Computed values

ZnSiAs2 [No. 156] was studied in PBEsol, where its E_f equals -0.05 eV per atom. As measured, ZnSiAs2 (I-42d) has a formation enthalpy of -92.9 kJ/mol, or -0.241 eV/atom.
LuF3 [P-3m1] (+3% shear strain between [1-100] and [11-20]) was studied in PBEsol, where its static ε_r equals 10.8. Experiment gives unstrained LuF3 (Pnma) a static permittivity of 9.629 (along b, 295 K, polarized infrared reflectance).
Within r²SCAN, TaVN2 [No. 156] (-3% uniaxial strain along [0001]) is found to have a unit-cell parameter a of 3.557 angstrom, a unit cell dimension c of 12.26 angstrom, a density of 9.638 g/cm3, an average nearest-neighbor distance of 1.995 angstrom, a smallest first-neighbour distance of vanadium of 1.912 angstrom and a maximum distance from V to its first-shell neighbors of 2.070 angstrom.
A freestanding sheet of ordered W0.5Mo0.5S2 was studied in PBEsol, where its ionization potential (IP) equals 5.89 eV.